DFT results

compound; symmetry; observed; method; result
NaCrTe2; P-3m1; -; r2SCANh; "r2SCANh band gap 0.94 eV; difference between the direct and fundamental band gaps (r2SCANh) 0.69 eV"
Hg2WTe2O8; P-1; -; DFT (r2SCAN); E_f -1.25 eV per atom
KNaB10C2; I4/m; -; DFT (r2SCAN); E_f -0.18 eV per atom
BiTaO4; C2/c; BiTaO4 (Pnna): volume = 13.72 Å³/atom (diffraction); DFT (PBEsol); volume per atom 13.1 Å^3/atom